First-principles data

| formula | symmetry | system | functional | remark | result | lab value |
|---|---|---|---|---|---|---|
| cubic GaCuPdMg | F-43m, No. 216 | - | HSE12s | without LO-TO splitting | ω<sub>max</sub>(Γ) 274 cm^-1 | - |
| GePtO4 | I41md | - | DFT (LDA) | - | average volume per atom 10 A^3/atom | - |
| hexagonal GaAs | P6<sub>3</sub>/mmc, No. 194 | on the lattice of AlAs | DFT-HSE06 | - | density of states within about 0.2 eV of the Fermi energy 0.305 states/eV per atom; average band velocity magnitude at E<sub>F</sub> 8.665 10⁵ m/s | - |
| trigonal S | P3<sub>2</sub>21, No. 154 | +1.5% uniaxial strain along [0001] | r²SCAN+D3(BJ) | - | average volume per atom 24 A^3/atom | unstrained S (Fddd): volume 25.76 Å³/atom (298 K, diffraction) |
| monoclinic Tl<sub>2</sub>NaKI<sub>4</sub> | P2/m, No. 10 | +3% uniaxial strain along [100] | revM11 | - | computed minimum direct band gap 7.648 eV | - |
| cubic PdHfGe | F-43m, No. 216 | - | AM05 | - | harmonic mean of the directional hole effective masses 0.449 m0; G<sub>H</sub> 61.00 GPa; VRH-averaged elastic modulus E 161.3 GPa; elastic tensor component C<sub>11</sub> 204.0 GPa; elastic tensor component C<sub>12</sub> 124.4 GPa | - |
| triclinic Hg<sub>4</sub>Mg<sub>2</sub>Se<sub>3</sub>S<sub>3</sub> | P1, No. 1 | - | PET-OMAD-S (machine-learned potential) | - | average volume per atom 26 A^3/atom | - |
| orthorhombic In<sub>5</sub>Hf | Cmmm, No. 65 | - | PET-MAD-S 1.6 (machine-learned potential) | - | average volume per atom 23 A^3/atom | - |